When LiYZnAs2 in P3m1 is calculated with r2SCAN+rVV10, the volume per atom is 20.0 Å^3/atom.
We ran r2SCAN meta-GGA on OsFeMn4 in Cmmm (remark: the magnetic order is undecided) and found that its net spin moment is 0.00 Bohr magnetons per atom.
We ran PBEsol+DMFT at 600 K, paramagnetic on CuSmO3 in Pnma (double counting: following, kelvin: 600) (remark: 4f levels left out; 4f moments left out) and found that its DMFT gap in the paramagnetic phase is 0.0 eV, its mass enhancement m*/m from DFT+DMFT is 1.3, its linear specific-heat coefficient γ (DMFT, per f.u.) is 2.9 mJ/(mol K²), its largest persistent on-site moment along one axis in the paramagnetic DMFT solution is 0.1 μB and its largest instantaneous local magnetic moment along one axis from DMFT is 0.94 μB.
When Fe2SrSi2O8 in P1 is calculated with r2SCAN+U, the formation enthalpy is -2.61 eV/atom.
When Rh5La in P6/mmm is calculated with r2SCAN meta-GGA, the calculated VBM–CBM gap is 0.00 eV. Measurements on it find a band gap of 0 eV (a metal, no gap).
We ran r2SCAN+U on UNa2F6 in P-3 (remark: the magnetic order is undecided) and found that its net spin moment is 0.00 Bohr magnetons per atom.
When Mg5SrN4 in R3m is calculated with r2SCAN meta-GGA, the D_calc is 3.25 g/cm3 and the E_coh is 3.76 eV/atom.
When K4Re2OCl10 in I4/mmm is calculated with r2SCAN meta-GGA, the site magnetic moment (max.) is 1.06 μB, the magnetization is 0.00 T and the energy of the lowest non-ferromagnetic order relative to the ferromagnetic state is -302 meV per magnetic atom.
We ran r2SCAN meta-GGA on KBS3 in P2_1/c and found that its bulk modulus is 20 GPa.
We ran r2SCAN+U on V2MnO7 in P2_1/c and found that its site magnetic moment (max.) is 2.49 μB, its magnetization is 0.00 T and its energy of the lowest non-ferromagnetic order relative to the ferromagnetic state is -5 meV per magnetic atom.
We ran r2SCAN+rVV10 on schiavinatoite (NbBO4) and found that its D_calc is 5.26 g/cm3, its energy above the lowest-energy combination of other phases is -73 meV/atom and its E_coh is 6.94 eV/atom. When it is measured, the density is 5.27 g/cm³ (zircon type, X-ray density).
When fluorite UO2 is calculated with HSE06 hybrid DFT, the volume per atom is 13.6 Å^3/atom. In experiments on it, the volume is 13.63 Å³/atom (diffraction).
When MnKRbCl5 in P4/nmm is calculated with r2SCAN+U, the volume per atom is 29.1 Å^3/atom.
We ran r2SCAN+U on Pd2NiRb3F9 in P4/mmm and found that its calculated Eg (direct) is 2.06 eV.
When Gd2TeS2 in P-3m1 is calculated with r2SCAN+D3, the D_calc is 6.27 g/cm3 and the energy above the lowest-energy combination of other phases is 1 meV/atom.
When VMgLiF7 in Imma is calculated with r2SCAN+U, the calculated Eg (direct) is 1.50 eV.
We ran r2SCAN meta-GGA on TaTl3S4 in I-43m and found that its D_calc is 6.59 g/cm3, its energy above the lowest-energy combination of other phases is -56 meV/atom and its E_coh is 4.05 eV/atom.
When perovskite TaNdON2 is calculated with DFT (PBE) (remark: 4f moments left out), the net spin moment is 0.00 Bohr magnetons per atom.
We ran r2SCAN meta-GGA on CuZn2GaSe4 in I-4 and found that its O2 mass uptake (step 1) is 1.1 %.
When Ir3Fe5 in Im-3m is calculated with r2SCAN meta-GGA, the formation enthalpy is -0.17 eV/atom.
We ran r2SCAN meta-GGA on Ni9NbTa2 in I4/mmm and found that its D_calc is 11.32 g/cm3, its energy above the lowest-energy combination of other phases is 3 meV/atom, its E_coh is 5.67 eV/atom and its D(EF) is 0.37 per eV per atom.
When V2ReO6 in P42/mnm is calculated with a test of r2SCAN's magnetic order (no splitting calculated), the HSE06 mean altermagnetic band splitting is 0.000 eV.
We ran r2SCAN meta-GGA on AlGaMn in P4/nmm and found that its D_calc is 5.77 g/cm3, its E_coh is 3.34 eV/atom and its D(EF) is 0.324 per eV per atom.
We ran optB86b-vdW on Si2O2NF in P2_1 and found that its formation enthalpy is -2.46 eV/atom.